Relaxed structures from a DFT study of Ga on Si's site in SiO2 (P3221)

They can include metastable forms and reference structures, such as a clean host or a free molecule. Learned potentials proposed many of the starting structures, and made any amorphous part.

A periodic cell (GaO48Si23, charge +1, net moment 2 μB), relaxed in HSE06 with forces of up to 0.17 eV/Å left:
72
Lattice="-4.9196 -8.521 0 -9.8392 0 0 0 0 -10.8317" pbc="T T T"
Si -3.649 -6.291 -10.829
Si -6.105 -2.013 -10.817
O -9.531 -1.877 -10.298
O -11.996 -6.117 -10.203
O -7.021 -5.972 -10.19
O -4.657 -1.731 -10.175
O -9.47 -6.685 -9.674
O -2.182 -2.526 -9.733
O -4.588 -6.736 -9.6
O -7.098 -2.52 -9.642
Si -10.92 -6.447 -9.082
Si -8.605 -2.377 -9.083
Si -3.612 -2.237 -9.058
Si -6.061 -6.47 -8.991
O -11.475 -7.941 -8.509
O -9.122 -3.791 -8.482
O -6.574 -7.847 -8.352
O -4.128 -3.609 -8.386
O -8.74 -1.313 -7.887
O -3.509 -1.116 -7.907
O -10.965 -5.479 -7.813
O -5.99 -5.348 -7.827
Si -9.996 -4.298 -7.224
Si -5.093 -4.156 -7.227
Si -2.58 0 -7.22
Ga -7.663 -0.176 -7.134
O -8.455 -7.403 -6.566
O -13.632 -7.198 -6.556
O -10.925 -3.156 -6.588
O -6.019 -3.008 -6.593
O -9.056 -4.906 -6.072
O -1.648 -0.643 -6.071
O -4.134 -4.715 -6.019
O -6.474 -0.504 -5.885
Si -8.547 -6.284 -5.415
Si -10.958 -2.023 -5.433
Si -6.014 -1.954 -5.355
Si -3.645 -6.045 -5.304
O -11.998 -5.988 -4.762
O -7.104 -6.012 -4.75
O -9.473 -1.772 -4.845
O -4.533 -1.823 -4.758
O -9.561 -6.795 -4.271
O -4.639 -6.725 -4.263
O -7.026 -2.493 -4.217
O -2.08 -2.511 -4.229
Si -10.992 -6.545 -3.597
Si -6.117 -6.507 -3.587
Si -8.512 -2.268 -3.637
Si -3.539 -2.284 -3.583
O -11.564 -7.897 -2.953
O -6.582 -7.905 -2.969
O -9.053 -3.651 -3.018
O -4.069 -3.666 -2.935
O -8.503 -1.148 -2.476
O -10.9 -5.431 -2.445
O -5.971 -5.394 -2.441
O -3.517 -1.15 -2.435
Si -9.976 -4.259 -1.845
Si -5.038 -4.252 -1.784
Si -7.576 -0.022 -1.802
Si -2.59 -0.002 -1.798
O -8.419 -7.356 -1.158
O -10.964 -3.146 -1.233
O -13.442 -7.408 -1.15
O -5.989 -3.126 -1.148
O -9.022 -4.849 -0.677
O -4.124 -4.891 -0.615
O -6.655 -0.644 -0.633
O -1.653 -0.622 -0.649
Si -11.012 -2.039 -0.062
Si -8.464 -6.209 -0.03

A periodic cell (GaO48Si23, charge +3), relaxed in HSE06 with forces of up to 0.12 eV/Å left:
72
Lattice="-4.9196 -8.521 0 -9.8392 0 0 0 0 -10.8317" pbc="T T T"
Si -13.435 -6.251 -10.821
Si -6.082 -1.988 -10.809
O -11.949 -6.027 -10.23
O -6.988 -5.963 -10.205
O -9.528 -1.834 -10.21
O -4.64 -1.716 -10.151
O -9.446 -6.644 -9.651
O -7.083 -2.539 -9.659
O -2.173 -2.497 -9.695
O -4.56 -6.706 -9.609
Si -10.939 -6.519 -9.073
Si -6.035 -6.46 -8.996
Si -8.562 -2.389 -9.04
Si -3.611 -2.229 -9.02
O -11.422 -7.982 -8.59
O -9.104 -3.788 -8.455
O -6.569 -7.848 -8.387
O -4.13 -3.606 -8.372
O -3.501 -1.112 -7.865
O -10.972 -5.49 -7.825
O -6.003 -5.341 -7.831
O -8.623 -1.34 -7.822
Ga -12.532 -8.484 -7.241
Si -7.473 -8.5 -7.227
Si -10.021 -4.326 -7.231
Si -5.087 -4.173 -7.213
O -8.407 -7.375 -6.556
O -13.573 -7.147 -6.623
O -10.918 -3.149 -6.595
O -6.016 -3.008 -6.586
O -9.068 -4.889 -6.064
O -1.622 -0.634 -6.087
O -4.18 -4.719 -5.982
O -6.527 -0.52 -5.891
Si -8.548 -6.26 -5.403
Si -3.661 -6.127 -5.384
Si -10.967 -2.019 -5.442
Si -6.035 -1.959 -5.355
O -9.506 -1.768 -4.803
O -12.035 -5.977 -4.746
O -7.122 -5.961 -4.718
O -4.57 -1.776 -4.734
O -9.586 -6.792 -4.29
O -2.111 -2.502 -4.254
O -4.65 -6.692 -4.235
O -7.061 -2.482 -4.224
Si -11.027 -6.539 -3.614
Si -6.117 -6.489 -3.579
Si -8.537 -2.262 -3.61
Si -3.558 -2.273 -3.586
O -11.573 -7.911 -2.976
O -6.603 -7.888 -2.975
O -9.071 -3.653 -3.008
O -4.089 -3.659 -2.955
O -10.896 -5.448 -2.433
O -5.981 -5.384 -2.413
O -8.501 -1.156 -2.437
O -3.504 -1.166 -2.414
Si -9.963 -4.291 -1.827
Si -5.034 -4.239 -1.784
Si -7.565 -0.008 -1.799
Si -2.571 -0.007 -1.795
O -10.911 -3.171 -1.158
O -13.41 -7.392 -1.13
O -8.407 -7.392 -1.117
O -5.965 -3.093 -1.147
O -8.966 -4.862 -0.696
O -1.608 -0.64 -0.672
O -4.101 -4.867 -0.629
O -6.635 -0.628 -0.634
Si -8.444 -6.222 -0.009
Si -10.997 -2.03 -0.023

A periodic cell (GaO48Si23, charge +3, net moment 4 μB), relaxed in HSE06 with forces of up to 0.14 eV/Å left:
72
Lattice="-4.9196 -8.521 0 -9.8392 0 0 0 0 -10.8317" pbc="T T T"
Si -3.663 -6.325 -10.776
Si -1.221 -1.966 -10.827
O -6.968 -5.993 -10.211
O -9.514 -1.808 -10.201
O -4.633 -1.754 -10.212
O -12.003 -6.172 -10.139
O -9.438 -6.655 -9.688
O -7.065 -2.604 -9.723
O -2.166 -2.46 -9.646
O -4.583 -6.806 -9.548
Si -10.87 -6.449 -9.058
Si -8.499 -2.478 -9.06
Si -6.068 -6.507 -8.973
Si -3.649 -2.231 -9.028
O -11.437 -7.954 -8.54
O -9.072 -3.831 -8.451
O -6.646 -7.873 -8.359
O -4.132 -3.633 -8.403
O -8.688 -1.321 -7.961
O -3.626 -1.107 -7.873
O -10.938 -5.48 -7.793
O -5.996 -5.383 -7.81
Ga -12.699 -8.507 -7.224
Si -7.588 -8.506 -7.215
Si -10 -4.294 -7.191
Si -5.077 -4.203 -7.24
O -8.544 -7.375 -6.569
O -10.918 -3.105 -6.636
O -6.022 -3.017 -6.646
O -13.609 -7.178 -6.481
O -1.747 -0.626 -6.058
O -9.07 -4.86 -6.013
O -4.163 -4.673 -5.972
O -6.518 -0.549 -5.907
Si -1.157 -1.994 -5.46
Si -8.575 -6.265 -5.402
Si -3.588 -6.029 -5.369
Si -5.957 -2.055 -5.374
O -9.511 -1.697 -4.884
O -7.092 -6.035 -4.781
O -11.993 -5.912 -4.705
O -4.526 -1.848 -4.743
O -7.091 -2.343 -4.297
O -9.557 -6.755 -4.223
O -4.602 -6.703 -4.233
O -2.055 -2.523 -4.228
Si -8.587 -2.184 -3.659
Si -6.145 -6.54 -3.605
Si -3.501 -2.306 -3.566
Si -10.988 -6.477 -3.546
O -6.576 -7.935 -2.985
O -9.034 -3.597 -3.04
O -11.573 -7.84 -2.938
O -3.995 -3.7 -2.922
O -5.873 -5.43 -2.482
O -8.532 -1.091 -2.491
O -10.876 -5.365 -2.385
O -3.496 -1.179 -2.413
Si -12.494 -8.517 -1.8
Si -7.519 -8.516 -1.802
Si -4.963 -4.275 -1.773
Si -9.884 -4.236 -1.829
O -8.417 -7.335 -1.188
O -5.953 -3.145 -1.215
O -13.451 -7.419 -1.113
O -10.789 -3.082 -1.111
O -8.911 -4.815 -0.685
O -6.66 -0.674 -0.658
O -4.105 -4.911 -0.564
O -1.65 -0.574 -0.623
Si -6.065 -2.034 -0.053
Si -8.415 -6.206 -0.039

A periodic cell (GaO48Si23, net moment 1 μB), relaxed in HSE06 with forces of up to 0.19 eV/Å left:
72
Lattice="-4.9196 -8.521 0 -9.8392 0 0 0 0 -10.8317" pbc="T T T"
Si -3.638 -6.288 -10.827
Si -6.099 -2.007 -10.8
O -9.525 -1.89 -10.273
O -11.998 -6.124 -10.174
O -7.035 -5.969 -10.168
O -4.649 -1.745 -10.154
O -9.477 -6.716 -9.679
O -2.177 -2.53 -9.717
O -4.61 -6.743 -9.637
O -7.097 -2.527 -9.646
Si -10.923 -6.5 -9.058
Si -6.054 -6.464 -8.978
Si -8.589 -2.371 -9.046
Si -3.608 -2.251 -9.031
O -11.451 -8.004 -8.516
O -9.109 -3.804 -8.482
O -6.575 -7.846 -8.353
O -4.104 -3.62 -8.35
O -8.706 -1.335 -7.853
O -3.501 -1.114 -7.898
O -10.924 -5.512 -7.805
O -5.988 -5.333 -7.833
Si -9.975 -4.321 -7.224
Si -5.077 -4.17 -7.182
Si -2.569 0 -7.213
Ga -7.781 -0.048 -7.086
O -13.604 -7.12 -6.648
O -10.906 -3.175 -6.591
O -6.022 -2.993 -6.624
O -8.428 -7.401 -6.547
O -9.026 -4.905 -6.067
O -1.647 -0.665 -6.074
O -4.195 -4.696 -5.934
O -6.487 -0.487 -5.934
Si -8.528 -6.282 -5.394
Si -3.669 -6.134 -5.403
Si -10.963 -2.044 -5.436
Si -6.034 -1.926 -5.403
O -12.016 -6.003 -4.792
O -9.5 -1.786 -4.812
O -4.56 -1.802 -4.768
O -7.094 -6.015 -4.72
O -9.564 -6.783 -4.269
O -7.039 -2.477 -4.253
O -2.108 -2.533 -4.253
O -4.602 -6.662 -4.189
Si -11.024 -6.534 -3.639
Si -6.068 -6.486 -3.57
Si -8.506 -2.268 -3.633
Si -3.563 -2.283 -3.605
O -11.547 -7.894 -2.953
O -9.037 -3.65 -2.996
O -6.549 -7.888 -2.948
O -4.094 -3.642 -2.924
O -10.91 -5.424 -2.472
O -8.478 -1.154 -2.465
O -3.496 -1.139 -2.465
O -6.016 -5.376 -2.398
Si -9.978 -4.277 -1.848
Si -5.047 -4.25 -1.778
Si -7.555 -0.015 -1.805
Si -2.566 -0.007 -1.806
O -10.956 -3.166 -1.214
O -13.419 -7.406 -1.147
O -8.4 -7.381 -1.14
O -5.979 -3.112 -1.133
O -9.033 -4.882 -0.683
O -1.641 -0.649 -0.655
O -4.107 -4.888 -0.623
O -6.636 -0.636 -0.629
Si -8.465 -6.229 -0.018
Si -10.999 -2.055 -0.045

A periodic cell (GaO48Si23, charge +2, net moment 3 μB), relaxed in HSE06 with forces of up to 0.37 eV/Å left:
72
Lattice="-4.9196 -8.521 0 -9.8392 0 0 0 0 -10.8317" pbc="T T T"
O -12.005 -6.107 -10.206
O -7.002 -5.997 -10.205
O -9.541 -1.817 -10.218
O -4.635 -1.714 -10.184
O -9.452 -6.686 -9.685
O -7.061 -2.544 -9.678
O -2.172 -2.513 -9.686
O -4.574 -6.754 -9.576
Si -8.552 -2.473 -9.15
Si -10.893 -6.422 -9.104
Si -6.062 -6.49 -8.988
Si -3.623 -2.231 -9.037
O -11.539 -7.902 -8.62
O -6.576 -7.872 -8.354
O -9.049 -3.783 -8.399
O -4.156 -3.609 -8.398
O -8.731 -1.288 -7.949
O -3.539 -1.112 -7.884
O -10.945 -5.461 -7.833
O -6.005 -5.365 -7.83
Si -7.515 -8.518 -7.21
Si -10.002 -4.307 -7.177
Si -5.108 -4.173 -7.235
Ga -7.624 -0.028 -7.149
O -8.467 -7.394 -6.563
O -10.923 -3.134 -6.606
O -6.045 -3.036 -6.599
O -13.657 -7.184 -6.536
O -1.646 -0.635 -6.072
O -9.079 -4.912 -6.024
O -4.13 -4.727 -6.037
O -6.52 -0.545 -5.923
Si -8.544 -6.295 -5.389
Si -10.969 -2.016 -5.428
Si -6.036 -1.982 -5.362
Si -3.637 -6.038 -5.288
O -9.469 -1.785 -4.867
O -11.982 -5.986 -4.765
O -7.088 -6.026 -4.754
O -4.556 -1.816 -4.769
O -9.551 -6.801 -4.237
O -4.619 -6.709 -4.226
O -7.034 -2.513 -4.215
O -2.093 -2.51 -4.235
Si -10.988 -6.533 -3.579
Si -6.116 -6.519 -3.579
Si -8.518 -2.273 -3.642
Si -3.558 -2.288 -3.596
O -11.58 -7.884 -2.953
O -6.577 -7.925 -2.975
O -9.062 -3.65 -3.014
O -4.071 -3.687 -2.965
O -8.514 -1.149 -2.484
O -10.904 -5.422 -2.417
O -5.983 -5.409 -2.428
O -3.521 -1.171 -2.43
Si -9.96 -4.26 -1.83
Si -5.033 -4.264 -1.804
Si -7.587 -0.023 -1.812
Si -2.599 -0.01 -1.812
O -8.428 -7.356 -1.183
O -10.907 -3.132 -1.171
O -5.966 -3.114 -1.181
O -13.458 -7.428 -1.132
O -8.999 -4.836 -0.655
O -4.128 -4.894 -0.618
O -6.665 -0.646 -0.639
O -1.668 -0.61 -0.634
Si -3.674 -6.297 -0.001
Si -8.442 -6.221 -0.049
Si -6.061 -2.001 -0.029
Si -1.203 -2.013 -0.032

A periodic cell (GaO48Si23, charge -1), relaxed in DD-RSH-CAM with forces of up to 0.10 eV/Å left:
72
Lattice="-4.9196 -8.521 0 -9.8392 0 0 0 0 -10.8317" pbc="T T T"
Si -13.446 -6.277 -10.822
Si -6.125 -2.022 -10.794
O -12.019 -5.988 -10.195
O -9.601 -1.884 -10.196
O -7.102 -6.003 -10.119
O -4.71 -1.757 -10.115
O -2.256 -2.501 -9.772
O -9.562 -6.701 -9.746
O -4.651 -6.688 -9.692
O -7.166 -2.511 -9.702
Si -11.007 -6.555 -9.077
Si -6.053 -6.432 -8.988
Si -8.607 -2.332 -9.017
Si -3.634 -2.209 -9.034
O -11.478 -7.945 -8.562
O -9.095 -3.753 -8.452
O -6.534 -7.782 -8.301
O -4.105 -3.534 -8.296
O -3.443 -1.055 -7.961
O -10.912 -5.47 -7.894
O -5.947 -5.282 -7.889
O -8.626 -1.312 -7.842
Si -9.973 -4.355 -7.267
Si -7.439 -8.52 -7.221
Si -5.053 -4.166 -7.176
Ga -7.594 0 -7.221
O -13.546 -7.208 -6.603
O -10.866 -3.237 -6.555
O -5.994 -3.049 -6.551
O -8.362 -7.462 -6.483
O -9.027 -4.987 -6.144
O -1.618 -0.739 -6.14
O -4.178 -4.767 -5.989
O -6.561 -0.576 -5.877
Si -10.973 -2.089 -5.454
Si -8.554 -6.311 -5.408
Si -3.688 -6.189 -5.427
Si -6.088 -1.967 -5.365
O -9.571 -1.834 -4.751
O -12.087 -6.013 -4.742
O -7.176 -6.019 -4.669
O -4.642 -1.823 -4.697
O -9.63 -6.764 -4.327
O -2.182 -2.519 -4.323
O -4.682 -6.638 -4.248
O -7.099 -2.534 -4.248
Si -11.046 -6.5 -3.649
Si -6.095 -6.437 -3.577
Si -3.58 -2.25 -3.61
Si -8.526 -2.244 -3.621
O -11.523 -7.82 -2.901
O -6.53 -7.804 -2.888
O -9.029 -3.578 -2.916
O -4.075 -3.563 -2.861
O -10.873 -5.363 -2.541
O -5.991 -5.299 -2.468
O -8.44 -1.081 -2.528
O -3.436 -1.081 -2.532
Si -9.951 -4.285 -1.832
Si -5.03 -4.235 -1.779
Si -7.52 0 -1.805
Si -2.528 0 -1.806
O -13.358 -7.438 -1.085
O -8.355 -7.438 -1.082
O -10.911 -3.22 -1.144
O -5.951 -3.155 -1.072
O -8.999 -4.959 -0.748
O -4.112 -4.943 -0.693
O -6.607 -0.702 -0.707
O -1.615 -0.717 -0.721
Si -8.5 -6.271 -0.001
Si -11.015 -2.084 -0.034

A periodic cell (GaO48Si23, net moment 1 μB), relaxed in DD-RSH-CAM with forces of up to 0.15 eV/Å left:
72
Lattice="-4.9196 -8.521 0 -9.8392 0 0 0 0 -10.8317" pbc="T T T"
Si -6.111 -2.03 -10.814
O -9.593 -1.922 -10.232
O -12.071 -6.1 -10.146
O -7.105 -5.981 -10.116
O -4.707 -1.751 -10.117
O -9.55 -6.695 -9.753
O -2.247 -2.513 -9.77
O -4.678 -6.727 -9.695
O -7.149 -2.516 -9.711
Si -10.951 -6.427 -9.103
Si -8.597 -2.344 -9.059
Si -6.07 -6.435 -8.981
Si -3.63 -2.218 -9.039
O -11.449 -7.929 -8.509
O -9.071 -3.741 -8.428
O -6.565 -7.779 -8.297
O -4.098 -3.546 -8.305
O -3.462 -1.058 -7.962
O -10.888 -5.446 -7.875
O -5.936 -5.293 -7.881
O -8.647 -1.261 -7.93
Si -7.463 -8.52 -7.215
Si -9.942 -4.315 -7.227
Si -5.052 -4.164 -7.182
Ga -7.738 -0.069 -7.05
O -13.54 -7.149 -6.621
O -5.998 -3.044 -6.568
O -8.4 -7.459 -6.491
O -10.854 -3.208 -6.546
O -9.021 -4.979 -6.117
O -1.633 -0.725 -6.132
O -4.175 -4.738 -5.977
O -6.493 -0.569 -5.925
Si -8.554 -6.318 -5.393
Si -3.683 -6.149 -5.409
Si -10.972 -2.065 -5.436
Si -6.058 -1.975 -5.374
O -9.547 -1.8 -4.773
O -12.076 -6.011 -4.741
O -7.166 -6.04 -4.674
O -4.619 -1.837 -4.707
O -9.629 -6.772 -4.315
O -4.672 -6.646 -4.254
O -7.094 -2.507 -4.272
O -2.157 -2.511 -4.297
Si -11.043 -6.507 -3.637
Si -6.09 -6.458 -3.578
Si -3.57 -2.261 -3.601
Si -8.522 -2.247 -3.63
O -11.534 -7.831 -2.905
O -6.528 -7.827 -2.897
O -9.039 -3.586 -2.943
O -4.064 -3.588 -2.873
O -10.877 -5.377 -2.526
O -5.984 -5.323 -2.462
O -8.44 -1.105 -2.52
O -3.446 -1.096 -2.516
Si -9.962 -4.275 -1.848
Si -5.023 -4.249 -1.79
Si -7.528 -0.015 -1.81
Si -2.532 -0.006 -1.809
O -10.935 -3.216 -1.168
O -13.382 -7.457 -1.099
O -8.35 -7.421 -1.096
O -5.937 -3.155 -1.092
O -4.107 -4.952 -0.686
O -9.021 -4.937 -0.738
O -6.614 -0.693 -0.69
O -1.625 -0.708 -0.708
Si -8.479 -6.25 -0.029
Si -3.663 -6.311 -0.007
Si -11.025 -2.085 -0.049

A periodic cell (GaO48Si23, charge +1, net moment 2 μB), relaxed in DD-RSH-CAM with forces of up to 0.24 eV/Å left:
72
Lattice="-4.9196 -8.521 0 -9.8392 0 0 0 0 -10.8317" pbc="T T T"
Si -6.124 -2.027 -10.82
O -12.056 -6.079 -10.171
O -9.605 -1.902 -10.237
O -7.072 -5.992 -10.145
O -4.73 -1.735 -10.112
O -2.26 -2.513 -9.787
O -9.528 -6.657 -9.729
O -7.162 -2.515 -9.707
O -4.631 -6.714 -9.647
Si -10.938 -6.38 -9.117
Si -8.622 -2.368 -9.083
Si -3.636 -2.203 -9.055
Si -6.062 -6.444 -8.994
O -11.459 -7.883 -8.502
O -9.1 -3.754 -8.443
O -6.547 -7.785 -8.302
O -4.114 -3.536 -8.327
O -3.464 -1.057 -7.964
O -10.926 -5.448 -7.851
O -5.944 -5.304 -7.88
O -8.676 -1.278 -7.936
Si -7.461 -8.519 -7.224
Si -9.962 -4.31 -7.226
Si -5.066 -4.154 -7.222
Ga -7.604 -0.208 -7.141
O -8.398 -7.451 -6.511
O -13.568 -7.237 -6.532
O -10.863 -3.2 -6.543
O -5.988 -3.054 -6.541
O -9.038 -4.974 -6.121
O -4.124 -4.777 -6.065
O -1.623 -0.71 -6.132
O -6.467 -0.576 -5.9
Si -8.558 -6.315 -5.411
Si -10.968 -2.053 -5.436
Si -3.674 -6.062 -5.289
Si -6.035 -1.996 -5.333
O -9.534 -1.781 -4.788
O -12.058 -6.008 -4.718
O -7.167 -6.027 -4.692
O -4.597 -1.848 -4.696
O -9.625 -6.788 -4.328
O -4.706 -6.681 -4.286
O -7.096 -2.499 -4.255
O -2.142 -2.506 -4.29
Si -11.009 -6.524 -3.604
Si -6.133 -6.465 -3.571
Si -3.551 -2.268 -3.582
Si -8.534 -2.241 -3.626
O -9.051 -3.585 -2.957
O -11.548 -7.843 -2.91
O -6.561 -7.835 -2.909
O -4.056 -3.614 -2.889
O -10.856 -5.394 -2.503
O -5.968 -5.327 -2.48
O -8.46 -1.097 -2.519
O -3.459 -1.111 -2.492
Si -9.95 -4.271 -1.84
Si -5.025 -4.244 -1.789
Si -7.545 -0.014 -1.803
Si -2.552 -0.007 -1.799
O -10.932 -3.219 -1.168
O -13.388 -7.44 -1.099
O -8.37 -7.417 -1.095
O -5.941 -3.143 -1.109
O -8.991 -4.916 -0.736
O -4.129 -4.939 -0.67
O -6.64 -0.688 -0.678
O -1.629 -0.7 -0.709
Si -11.035 -2.081 -0.059
Si -3.664 -6.295 -0.006
Si -8.467 -6.239 -0.033

A periodic cell (GaO48Si23, charge +3), relaxed in DD-RSH-CAM with forces of up to 0.22 eV/Å left:
72
Lattice="-4.9196 -8.521 0 -9.8392 0 0 0 0 -10.8317" pbc="T T T"
Si -13.3 -6.224 -10.821
Si -6.015 -2.05 -10.786
Si -10.763 -2.194 -10.656
O -11.882 -5.734 -10.323
O -4.527 -1.899 -10.263
O -6.773 -6.254 -10.232
O -9.372 -6.451 -9.802
O -9.489 -1.651 -9.765
O -2.088 -2.56 -9.64
O -6.961 -2.42 -9.549
O -4.272 -6.811 -9.424
Si -10.822 -6.212 -9.21
Si -3.526 -2.196 -9.054
Si -5.872 -6.534 -8.968
Si -8.343 -2.275 -8.842
O -11.44 -7.576 -8.672
O -6.295 -7.849 -8.207
O -4.075 -3.414 -8.184
O -8.802 -3.562 -8.094
O -3.429 -0.916 -8.12
Ga -13.056 -7.75 -8.038
O -5.79 -5.33 -7.968
O -10.791 -5.166 -8.013
O -8.082 -1.085 -7.588
Si -7.464 -8.447 -7.265
Si -5.027 -4.179 -7.185
Si -9.913 -4.18 -7.125
O -6.872 -0.944 -6.871
O -8.401 -7.299 -6.683
O -6.169 -3.321 -6.501
O -10.815 -3.042 -6.498
O -13.462 -7.222 -6.404
O -1.806 -0.631 -6.056
O -9.149 -4.933 -5.961
O -4.165 -4.764 -5.968
Si -6.485 -2.049 -5.624
Si -8.641 -6.336 -5.443
Si -1.468 -2.027 -5.381
Si -3.674 -6.098 -5.29
O -2.784 -2.596 -4.692
O -7.756 -2.196 -4.737
O -5.221 -1.687 -4.705
O -7.273 -6.169 -4.636
O -12.139 -5.926 -4.527
O -9.737 -6.882 -4.417
O -10.222 -1.743 -4.257
O -4.751 -6.686 -4.248
Si -4.002 -2.204 -3.766
Si -6.208 -6.579 -3.562
Si -8.838 -2.108 -3.579
Si -10.998 -6.491 -3.53
O -8.944 -3.532 -2.897
O -4.39 -3.508 -2.9
O -6.536 -7.906 -2.787
O -11.51 -7.804 -2.825
O -3.509 -1.135 -2.678
O -5.993 -5.399 -2.512
O -8.451 -1.038 -2.474
O -10.693 -5.367 -2.442
Si -9.629 -4.387 -1.762
Si -2.481 -0.297 -1.787
Si -5.152 -4.273 -1.728
Si -7.481 -0.025 -1.742
O -8.479 -5.274 -1.084
O -13.279 -7.463 -0.957
O -6.108 -3.263 -0.992
O -8.241 -7.837 -0.855
O -1.467 -1.127 -0.881
O -6.542 -0.743 -0.677
O -4.24 -5.011 -0.644
O -10.277 -3.475 -0.634
Si -8.221 -6.463 -0.061

A periodic cell (GaO48Si23, charge +3, net moment 2 μB), relaxed in DD-RSH-CAM:
72
Lattice="-4.9196 -8.521 0 -9.8392 0 0 0 0 -10.8317" pbc="T T T"
Si -6.006 -2.055 -10.803
Si -10.789 -2.192 -10.692
O -6.79 -6.278 -10.242
O -11.845 -5.875 -10.245
O -4.561 -1.846 -10.182
O -9.521 -1.601 -9.808
O -9.325 -6.508 -9.697
O -2.102 -2.553 -9.652
O -7.009 -2.442 -9.606
O -4.279 -6.818 -9.485
Si -10.749 -6.197 -9.144
Si -5.866 -6.471 -8.995
Si -3.508 -2.133 -9.02
Si -8.393 -2.292 -8.909
O -11.557 -7.641 -8.742
O -8.921 -3.579 -8.198
O -6.155 -7.777 -8.139
O -5.732 -5.228 -8.063
O -4.028 -3.302 -8.069
O -3.323 -0.817 -8.138
Ga -13.333 -7.819 -8.038
O -10.789 -5.294 -7.863
O -8.136 -1.113 -7.644
Si -7.353 -8.404 -7.225
Si -5.032 -4.117 -7.161
Si -9.9 -4.186 -7.087
O -6.903 -0.924 -6.94
O -8.297 -7.268 -6.628
O -6.23 -3.3 -6.534
O -13.508 -7.191 -6.443
O -10.818 -3.079 -6.444
O -1.665 -0.622 -6.059
O -9.023 -4.876 -5.974
O -4.237 -4.75 -5.921
Si -6.557 -2.039 -5.649
Si -8.546 -6.274 -5.405
Si -3.6 -6.067 -5.372
Si -1.486 -2.037 -5.343
O -2.886 -2.512 -4.777
O -7.879 -2.174 -4.83
O -5.325 -1.681 -4.693
O -7.148 -6.084 -4.638
O -12.119 -5.913 -4.555
O -9.646 -6.787 -4.377
O -4.693 -6.771 -4.191
O -10.31 -1.836 -4.141
Si -4.08 -2.217 -3.779
Si -10.966 -6.443 -3.552
Si -8.858 -2.133 -3.572
Si -6.265 -6.58 -3.449
O -4.416 -3.586 -3.007
O -6.666 -7.961 -2.856
O -11.454 -7.782 -2.86
O -8.861 -3.539 -2.833
O -3.623 -1.189 -2.642
O -10.739 -5.301 -2.465
O -8.409 -1.018 -2.533
O -5.902 -5.531 -2.356
Si -5.088 -4.295 -1.753
Si -2.562 -0.345 -1.806
Si -7.43 -0.02 -1.794
Si -9.628 -4.401 -1.746
O -8.554 -5.358 -1.065
O -13.242 -7.444 -1.02
O -6.018 -3.269 -0.997
O -1.494 -1.172 -0.951
O -8.269 -7.917 -0.796
O -6.532 -0.743 -0.695
O -4.102 -4.949 -0.646
O -10.272 -3.506 -0.592
Si -8.244 -6.523 -0.057
Si -13.272 -6.232 -0.031

A periodic cell (GaO48Si23, charge +2, net moment 3 μB), relaxed in DD-RSH-CAM with forces of up to 0.13 eV/Å left:
72
Lattice="-4.9196 -8.521 0 -9.8392 0 0 0 0 -10.8317" pbc="T T T"
O -12.058 -6.059 -10.181
O -9.624 -1.853 -10.191
O -7.061 -6.002 -10.149
O -4.715 -1.713 -10.117
O -2.249 -2.503 -9.762
O -9.511 -6.658 -9.738
O -7.128 -2.509 -9.719
O -4.615 -6.738 -9.632
Si -10.922 -6.352 -9.156
Si -8.601 -2.482 -9.195
Si -6.058 -6.457 -8.995
Si -3.636 -2.195 -9.046
O -11.499 -7.867 -8.57
O -9.047 -3.735 -8.364
O -6.532 -7.803 -8.298
O -4.13 -3.53 -8.335
O -3.477 -1.053 -7.952
O -10.916 -5.435 -7.874
O -5.937 -5.318 -7.881
O -8.678 -1.271 -7.949
Si -7.463 -8.519 -7.217
Si -9.974 -4.324 -7.181
Si -5.073 -4.158 -7.227
Ga -7.542 -0.046 -7.118
O -10.863 -3.184 -6.55
O -6.014 -3.067 -6.556
O -8.402 -7.45 -6.508
O -13.606 -7.213 -6.533
O -9.051 -4.988 -6.092
O -4.118 -4.767 -6.071
O -1.607 -0.707 -6.138
O -6.5 -0.615 -5.904
Si -8.554 -6.331 -5.389
Si -10.974 -2.047 -5.422
Si -3.68 -6.028 -5.256
Si -6.042 -2.033 -5.328
O -9.519 -1.788 -4.81
O -12.044 -6.025 -4.733
O -7.162 -6.033 -4.688
O -4.601 -1.857 -4.709
O -9.624 -6.807 -4.313
O -4.698 -6.676 -4.265
O -2.145 -2.506 -4.284
O -7.097 -2.52 -4.245
Si -11.005 -6.529 -3.591
Si -6.135 -6.472 -3.562
Si -8.538 -2.251 -3.625
Si -3.56 -2.276 -3.584
O -9.066 -3.593 -2.965
O -6.558 -7.853 -2.919
O -11.564 -7.847 -2.917
O -4.056 -3.635 -2.905
O -10.86 -5.402 -2.484
O -5.981 -5.341 -2.462
O -8.468 -1.108 -2.516
O -3.472 -1.125 -2.486
Si -9.949 -4.274 -1.837
Si -5.027 -4.253 -1.799
Si -7.56 -0.014 -1.81
Si -2.561 -0.011 -1.813
O -13.403 -7.447 -1.096
O -8.378 -7.412 -1.119
O -10.905 -3.208 -1.14
O -5.933 -3.134 -1.128
O -8.987 -4.899 -0.715
O -4.144 -4.941 -0.662
O -6.654 -0.679 -0.673
O -1.639 -0.683 -0.702
Si -8.45 -6.243 -0.05
Si -1.223 -2.063 -0.059
Si -3.67 -6.297 -0.011
Si -6.084 -2.01 -0.026
